1. HfAuAgTl2Te4 in Pccm, No. 49: r2SCAN atomic volume 33.1 A^3/atom
2. Cu12IrRh3Mg8 in R-3m, No. 166: RPBE (remark: +2.32 eV and +2.83 eV on other faces) RPBE ΔE_ads(*C) 2.52 eV
3. Cd7HgTe8(210) slab in F-43m, No. 216: r2SCAN+rVV10 surface formation energy 0.52 J m-2
4. Pt2Te3 in R-3m: rev-vdW-DF2 atomic volume 24.2 A^3/atom [measured: volume 23.54 Å³/atom (diffraction)]